Calculated properties

* Sr4GeBr4 in P-43m, on the lattice of Ca4GeBr4: HSE calculated bandgap energy 0.80 eV
* ordered AlP$_{0.4}$As$_{0.6}$ in R3m: r²SCAN calculated bandgap energy 1.73 eV
* Ag$_{5}$CuSn$_{2}$ in Pmm2: revTPSS calculated bandgap energy 0.00 eV
* ordered TiS$_{1.5}$Se$_{0.5}$ in P3m1, -0.8% biaxial strain in the (0001) plane: PBE+D3(BJ) calculated bandgap energy 0.00 eV
* 1T-HfSe$_{2}$ in P$\bar{3}$m1, -1.5% uniaxial strain along [11-20]: PBEsol0 calculated bandgap energy 1.48 eV [measured: unstrained HfSe2 (CdI2-type layered hexagonal, P-3m1): band gap 1.22 eV (single crystal, 300 K, optical absorption)]
* W$_{6}$Ir$_{5}$Pt in Pmm2, at 5 GPa: GGA-PBE calculated bandgap energy 0.00 eV
* ordered Sn$_{0.1}$Ge$_{0.7}$Si$_{0.2}$ in R3m, +2.25% biaxial strain in the (0001) plane: vdW-DF calculated bandgap energy 0.00 eV
* Al$_{2}$GaNP$_{2}$ in P3m1: HSE calculated bandgap energy 0.18 eV